Computed values

eta-AuSn₄ [#68]; MS2; lattice constant a: 6.593 Å; cell length b: 11.811 Å; length of lattice vector c: 6.575 Å; vs expt.: a = 6.516 Å (298 K, Bond X-ray diffractometry, on the paper's own axes)
O3-LiVO₂; MS2; lattice constant a: 2.903 Å; length of lattice vector c: 14.488 Å; vs expt.: a = 2.841, c = 14.75 Å (layered)
CeRhAs [Pnma]; vdW-DF-cx; E_f: -1.1 eV/atom
antifluorite disodium selenide; HSEsol; calculated minimum direct band gap: 2.94 eV
strontium diazide [#70]; RPBE; volume: 17 A^3/atom
szomolnokite (FeSO4·H2O) [C2/c]; vdW-DF3-opt2 (remark: in its own antiferromagnetic order); net magnetization: 0.0 μ_B/atom
cubic gallium mononitride; r2SCAN+D3; E_f: -0.7 eV/atom; vs expt.: GaN (P63mc): formation enthalpy = -37.7 kcal/mol (standard heat of formation extracted from N2 equilibrium pressure curve, equilibrium N2 pressure)
YAG (yttrium aluminium garnet) [#230]; HSE06; lattice constant a: 11.992 Å; vs expt.: a = 12.002 Å (garnet)
iseite (Mn₂Mo₃O₈); revPBE+D3 (remark: D3 may have made this false); net magnetization: 0.0 μ_B/atom
3R-LaCuO₂; BEEF-vdW (remark: without LO-TO splitting); highest-frequency Γ mode without LO–TO splitting: 607 cm^-1; vs expt.: highest zone-centre phonon = 652 cm⁻¹ (3-layer polytype, powder, Raman)
Na₂Ti₂Sb₂O [#139]; PBE0; lattice constant a: 4.204 Å; length of lattice vector c: 16.437 Å; vs expt.: a = 4.16, c = 16.558 Å (anti-K2NiF4 type, 150 K, powder neutron diffraction)
monteponite (cadmium monoxide); PBEsol (remark: without LO-TO splitting); highest-frequency Γ mode without LO–TO splitting: 253 cm^-1; vs expt.: highest zone-centre phonon = 262 cm⁻¹ (rocksalt, infrared measurements)